We ran DFT-PBE on Pd3Ag3Sn2 (Pmm2) (ε_biax = +3% in the (001) plane) and found that its volume is 18.1 Å^3/atom. We ran PET-MAD-S 1.6 (machine-learned potential) on PbCaSn2O6 (P4/mmm) (8 GPa) and found that its volume is 12.7 Å^3/atom. In the lab, unstrained Ga2S3 (Cc) shows a volume of 21.34 Å³/atom (294 K, diffraction). When gallium(III) sulfide (R-3c) (ε_biax = +2.4% in the (0001) plane) is calculated with DFT-PBE, the volume is 19.3 Å^3/atom. We ran PBE+D3(BJ) on NbMo3Se8 (Pmm2) (-1.5% biaxial strain in the (001) plane) and found that its volume is 19.5 Å^3/atom.